Simulation summary

compound, space group, case, theory, remark, result, experiment
CaNiH3, Pm-3m, -, revTPSS, -, V/N 8.7 Å3/atom, volume = 8.96 Å³/atom (diffraction)
SnO, P213, -, r2SCAN+rVV10, -, E_f -1.31 eV/atom, "SnO (tetragonal, P4/nmm): formation enthalpy = -286 kJ/mol, or -1.48 eV/atom"
SiC, "R-3m, No. 166", -, r²SCAN, -, calculated density 1.82 g/cc; formation energy with respect to competing phases 849 meV per atom; E_coh 5.59 eV/atom, "SiC (phase not stated): cohesive energy = 1227 kJ/mol (0 K); SiC (α (hexagonal), P63mc): density = 3.21 g/cm³"
NbNaTe2(0001) slab, "P63/mmc, No. 194", -, r²SCAN, may be polar, surface formation energy 0.75 J m⁻², -
Sr5As4, "Cmce, No. 64", -, r2SCAN+rVV10, -, V/N 29.6 Å3/atom, -
VCoO4, "P43, No. 78", -, r2SCAN+U, -, B_0 188 GPa, -
PbAl4Ti2O11, P63mc, temperature: 300, "Boltzmann equation in PET-MAD, on a structure that the potential relaxed and DFT didn't", -, "mean LTC at 300 K (phonon Boltzmann equation, machine-learned force field) 3.33 W/mK; lattice thermal conductivity (LTC) along the highest-LTC direction, MLFF-based BTE, 300 K 4.09 W/mK; κ_L along the lowest-κ direction at 300 K (MLIP, BTE) 1.81 W/mK; highest-to-lowest directional ratio of lattice thermal conductivity κ_l at 300 K obtained by solving the BTE with a machine learning potential (MLP) 2.26; average isotopically pure lattice thermal conductivity at 300 K (BTE, machine-learning potential) 3.44 W/mK; MLIP-BTE average phonon linewidth normalized by frequency at 300 K 2.53 %", -
VPtO4, "I41md, No. 109", -, r2SCAN+U, -, calculated density 8.29 g/cc; formation energy with respect to competing phases -4 meV per atom, -